DFT results

HSE06 predicts that PtNi5Ru4 in #38 (on the lattice of Co4Ni5Pt) has a density of states within about 0.2 eV of the Fermi level of 0.708 states/eV per atom. PET-OMat-S (machine-learned potential) gives Ti2CaO4 in #63 a volume of 11 Å³/atom. When it is measured, the volume is 10.87 Å³/atom (diffraction). LDA gives Zr2HfSe3Te3 in #156 a density of states within about 0.2 eV of the Fermi level of 0.233 states/eV per atom. r²SCAN predicts that tetragonal perovskite RuSrO3 in #140 (+2.4% biaxial strain in the (100) plane, other dimensions held) has a mean distance to the nearest neighbour of 2.135 Å, a shortest distance from Sr to its first shell of neighbours of 2.618 Å and a longest distance from Sr to its first shell of neighbours of 3.092 Å. PBEsol predicts that B2 YZn in Pm-3m has a density of states within about 0.2 eV of the Fermi level of 1.141 states/eV per atom and a mean Fermi velocity of 2.914 10⁵ m/s. LAK gives MoZnO4 in #88 (remark: doubtful: it includes the strain energy of another functional's geometry) an energy of formation of -2.1 eV/atom. Experiment gives MoZnO4 (P-1) a formation enthalpy of -1139.7 kJ/mol. rev-vdW-DF2 gives 3R-TaS2 in #160 a volume of 19 Å³/atom. In the lab, TaS2 (Fmm2) shows a volume of 35.06 Å³/atom (diffraction). PBEsol+D3(BJ) predicts that perovskite CaRbH3 (+1.6% biaxial strain in the (001) plane) has a volume of 18 Å³/atom. Experiment gives unstrained CaRbH3 (Pm-3m) a volume of 18.80 Å³/atom (diffraction). PBEsol gives Sn7S6Se in #148 (+0.75% biaxial strain in the (11-20) plane) a volume of 24 Å³/atom. r²SCAN predicts that PdW in #129 has a volume of 15 Å³/atom. MS2 predicts that InMgCl5 in #71 (remark: doubtful) has a hole mass (harmonic mean over directions) of 2.022 m_e. SevenNet-0 (machine-learned potential) predicts that PdZr3 in #223 (remark: without LO-TO splitting) has a top optical phonon of 161 cm-1.